DFT results

| formula | symmetry | case | measured | method | remark | result |
|---|---|---|---|---|---|---|
| Ga₅Al₂As₄Bi₃ | R3m, no. 160 | - | - | PET-OMAD-S (machine-learned potential) | - | shear modulus (Hill average) 24.79 GPa; Young's modulus (Hill average) 63.75 GPa; elastic constant C11 83.06 GPa; elastic constant C12 31.97 GPa; elastic constant C13 29.48 GPa; elastic constant C33 99.37 GPa |
| Zn₃Hg₃Se₅Te | P3m1, no. 156 | - | - | SG4 | - | shear modulus (Hill average) 17.40 GPa; Young's modulus (Hill average) 47.06 GPa; elastic constant C11 76.56 GPa; elastic constant C12 38.86 GPa; elastic constant C13 38.26 GPa; elastic constant C33 96.35 GPa |
| CsCdInP2 | C2/m | - | - | PET-MAD-S 1.6 (machine-learned potential) | - | shear modulus (Hill average) 12.60 GPa; Young's modulus (Hill average) 33.02 GPa; Poisson's ratio (Hill average) 0.310; longitudinal speed of sound in a polycrystal 3.172 km/s; transverse speed of sound in a polycrystal 1.663 km/s; elastic Debye temperature 176.7 K |
| CdScPdNi | P-43m | - | - | PET-OMat-S (machine-learned potential) | - | shear modulus (Hill average) 23.24 GPa; Young's modulus (Hill average) 64.95 GPa; highest zone-centre vibration of the computed cell 270.5 cm⁻¹; energy relative to the F-43m order 19.89 meV/atom; Poisson's ratio (Hill average) 0.398 |
| SrAuGa | Pnma, no. 62 | - | - | SevenNet-l3i5 (machine-learned potential) | - | shear modulus (Hill average) 13.07 GPa; Young's modulus (Hill average) 35.87 GPa; Poisson's ratio (Hill average) 0.372; longitudinal speed of sound in a polycrystal 2.832 km/s; transverse speed of sound in a polycrystal 1.279 km/s; elastic Debye temperature 147.8 K |
| NiAg3 | P4/nmm | - | - | PET-OMat-S (machine-learned potential) | - | shear modulus (Hill average) 30.93 GPa; Young's modulus (Hill average) 84.13 GPa; elastic constant C11 140.9 GPa; elastic constant C12 69.82 GPa; elastic constant C13 90.67 GPa; elastic constant C33 116.8 GPa |
| TaMo₇ | P4/mmm, no. 123 | - | - | EAM (force field) | - | shear modulus (Hill average) 116.8 GPa; Young's modulus (Hill average) 304.7 GPa; elastic constant C11 412.9 GPa; elastic constant C12 191.1 GPa; elastic constant C13 174.2 GPa; elastic constant C33 424.3 GPa |
| Fe₂Hf₃Si₄ | C2/m, no. 12 | - | - | PET-OMat-S (machine-learned potential) | - | shear modulus (Hill average) 89.13 GPa; Young's modulus (Hill average) 226.8 GPa; Poisson's ratio (Hill average) 0.273; longitudinal speed of sound in a polycrystal 5.543 km/s; transverse speed of sound in a polycrystal 3.100 km/s; elastic Debye temperature 415.6 K |
| PtNi₆Au | P4/mmm, no. 123 | - | - | PET-OMat-S (machine-learned potential) | - | shear modulus (Hill average) 77.99 GPa; Young's modulus (Hill average) 206.9 GPa; elastic constant C11 267.2 GPa; elastic constant C12 165.5 GPa; elastic constant C13 164.6 GPa; elastic constant C33 262.6 GPa |
| Tl₂SCl₄Br₂ | I4/mmm, no. 139 | - | - | DFT-LDA | - | shear modulus (Hill average) 16.07 GPa; Young's modulus (Hill average) 42.18 GPa; elastic constant C11 60.33 GPa; elastic constant C12 18.84 GPa; elastic constant C13 31.37 GPa |
| ScAg5 | C2/m | - | - | PET-MAD-S 1.6 (machine-learned potential) | - | shear modulus (Hill average) 29.46 GPa; Young's modulus (Hill average) 79.31 GPa; Poisson's ratio (Hill average) 0.346; longitudinal speed of sound in a polycrystal 3.722 km/s; transverse speed of sound in a polycrystal 1.806 km/s; elastic Debye temperature 231.0 K |
| Ti2CoNi | I4/mmm | - | - | PET-OMat-S (machine-learned potential) | - | shear modulus (Hill average) 39.52 GPa; Young's modulus (Hill average) 108.6 GPa; elastic constant C11 177.1 GPa; elastic constant C12 117.5 GPa; elastic constant C13 132.6 GPa; elastic constant C33 174.6 GPa |
| CoAu₆Al | P4/mmm, no. 123 | - | - | PET-OMat-S (machine-learned potential) | not the ground state | shear modulus (Hill average) 18.14 GPa; Young's modulus (Hill average) 52.02 GPa; elastic constant C11 148.6 GPa; elastic constant C12 119.5 GPa; elastic constant C13 124.2 GPa; elastic constant C33 141.6 GPa |
| RuTi2O6 | P312 | - | - | SevenNet-l3i5 (machine-learned potential) | - | shear modulus (Hill average) 68.41 GPa; Young's modulus (Hill average) 185.4 GPa; elastic constant C11 320.0 GPa; elastic constant C12 179.9 GPa; elastic constant C13 169.0 GPa; elastic constant C33 259.8 GPa |
| MgAg₂SnS₄ | I-42m, no. 121 | - | - | PET-OMAD-S (machine-learned potential) | - | shear modulus (Hill average) 17.56 GPa; Young's modulus (Hill average) 47.76 GPa; elastic constant C11 69.66 GPa; elastic constant C12 50.21 GPa; elastic constant C13 49.74 GPa; elastic constant C33 72.77 GPa |
| Ir₇In | Fm-3m, no. 225 | keeping the Pt₇In lattice | - | r2SCAN meta-GGA | - | shear modulus (Hill average) 139.3 GPa; Young's modulus (Hill average) 349.0 GPa; elastic constant C11 382.4 GPa; elastic constant C12 161.3 GPa; elastic constant C44 162.6 GPa; Poisson's ratio (Hill average) 0.253 |
| MnTiMoCo | P4mm, no. 99 | - | - | PET-OMat-S (machine-learned potential) | - | shear modulus (Hill average) 72.90 GPa; Young's modulus (Hill average) 189.0 GPa; elastic constant C11 253.2 GPa; elastic constant C12 111.6 GPa; elastic constant C13 99.23 GPa; elastic constant C33 263.8 GPa |
| Mn₂IrCo₂PtAl₂ | P-4m2, no. 115 | - | - | SevenNet-0 (machine-learned potential) | - | shear modulus (Hill average) 31.27 GPa; Young's modulus (Hill average) 89.04 GPa; elastic constant C11 259.1 GPa; elastic constant C12 135.3 GPa; elastic constant C13 187.7 GPa; elastic constant C33 211.9 GPa |
| Cs2RbCoO6 | Fm-3m | - | - | PET-OMat-S (machine-learned potential) | - | shear modulus (Hill average) 8.96 GPa; Young's modulus (Hill average) 23.80 GPa; elastic constant C11 52.34 GPa; elastic constant C12 8.62 GPa; elastic constant C44 4.43 GPa; Poisson's ratio (Hill average) 0.329 |
| WFe₄ | I4/m, no. 87 | - | - | PET-OMat-S (machine-learned potential) | - | shear modulus (Hill average) 79.46 GPa; Young's modulus (Hill average) 200.6 GPa; elastic constant C11 219.3 GPa; elastic constant C12 82.35 GPa; elastic constant C13 117.7 GPa; elastic constant C33 191.3 GPa |
| TiCo₂Si₆ | P-3m1, no. 164 | - | - | PET-OMat-S (machine-learned potential) | - | shear modulus (Hill average) 63.05 GPa; Young's modulus (Hill average) 164.4 GPa; elastic constant C11 205.3 GPa; elastic constant C12 121.3 GPa; elastic constant C13 88.64 GPa; elastic constant C33 250.2 GPa |
| Ta2Pt2AlIn | P-4m2 | - | - | r2SCAN meta-GGA | - | shear modulus (Hill average) 81.20 GPa; Young's modulus (Hill average) 212.1 GPa; elastic constant C11 299.4 GPa; elastic constant C12 108.5 GPa; elastic constant C13 139.6 GPa |
| Ta₂MoRe | Fm-3m, no. 225 | - | - | MACE-MPA-0 (machine-learned potential) | - | shear modulus (Hill average) 132.6 GPa; Young's modulus (Hill average) 350.2 GPa; elastic constant C11 600.0 GPa; elastic constant C12 186.3 GPa; elastic constant C44 97.77 GPa; Poisson's ratio (Hill average) 0.320 |
| α-quartz GeO₂ | - | - | C11 68.1 GPa (single crystal, Brillouin scattering), C12 22 GPa (single crystal, Brillouin scattering), C13 32 GPa (single crystal, Brillouin scattering); GeO2 (amorphous): Young's modulus 43.1 GPa; GeO2 (tetragonal, P42/mnm): shear modulus 150 GPa | r2SCAN meta-GGA | - | shear modulus (Hill average) 26.09 GPa; Young's modulus (Hill average) 65.32 GPa; elastic constant C11 64.09 GPa; elastic constant C12 25.86 GPa; elastic constant C13 28.75 GPa |
| Be₃Hg₅S₇Se | P3m1, no. 156 | - | - | PET-OMat-S (machine-learned potential) | - | shear modulus (Hill average) 16.92 GPa; Young's modulus (Hill average) 46.06 GPa; elastic constant C11 64.31 GPa; elastic constant C12 42.42 GPa; elastic constant C13 43.36 GPa; elastic constant C33 135.7 GPa |
| InB5AsSb5 | P3m1 | - | - | SevenNet-l3i5 (machine-learned potential) | - | shear modulus (Hill average) 36.56 GPa; Young's modulus (Hill average) 91.78 GPa; elastic constant C11 113.9 GPa; elastic constant C12 25.68 GPa; elastic constant C13 39.83 GPa; elastic constant C33 127.3 GPa |
| Ca₂IrPdZn | Imm2, no. 44 | - | - | PET-OMat-S (machine-learned potential) | - | shear modulus (Hill average) 31.85 GPa; Young's modulus (Hill average) 83.60 GPa; Poisson's ratio (Hill average) 0.312; longitudinal speed of sound in a polycrystal 4.085 km/s; transverse speed of sound in a polycrystal 2.134 km/s; elastic Debye temperature 257.3 K |
| ZrHfGa4 | P6/mmm | - | - | PET-OMat-S (machine-learned potential) | - | shear modulus (Hill average) 40.86 GPa; Young's modulus (Hill average) 108.6 GPa; elastic constant C11 178.8 GPa; elastic constant C12 78.29 GPa; elastic constant C13 92.09 GPa; elastic constant C33 104.3 GPa |
| CdI2-type SiS₂ | P-3m1, no. 164 | - | - | r2SCAN+D3(BJ) | - | shear modulus (Hill average) 33.81 GPa; Young's modulus (Hill average) 81.99 GPa; elastic constant C11 217.1 GPa; elastic constant C12 45.68 GPa; elastic constant C13 6.67 GPa |
| RuB | Immm | - | - | PET-MAD-S 1.6 (machine-learned potential) | - | shear modulus (Hill average) 183.2 GPa; Young's modulus (Hill average) 461.3 GPa; Poisson's ratio (Hill average) 0.259; longitudinal speed of sound in a polycrystal 7.861 km/s; transverse speed of sound in a polycrystal 4.481 km/s; elastic Debye temperature 684.1 K |
| Zn₆IrPt | P4/mmm, no. 123 | - | - | SevenNet-l3i5 (machine-learned potential) | - | shear modulus (Hill average) 26.40 GPa; Young's modulus (Hill average) 74.54 GPa; elastic constant C11 160.5 GPa; elastic constant C12 138.5 GPa; elastic constant C13 124.7 GPa; elastic constant C33 172.5 GPa |
| ScNi₂Cd | Fm-3m, no. 225 | keeping the ScPd₂Cd lattice | - | SevenNet-l3i5 (machine-learned potential) | - | shear modulus (Hill average) 15.82 GPa; Young's modulus (Hill average) 42.97 GPa; elastic constant C11 63.43 GPa; elastic constant C12 44.18 GPa; elastic constant C44 22.06 GPa; Poisson's ratio (Hill average) 0.358 |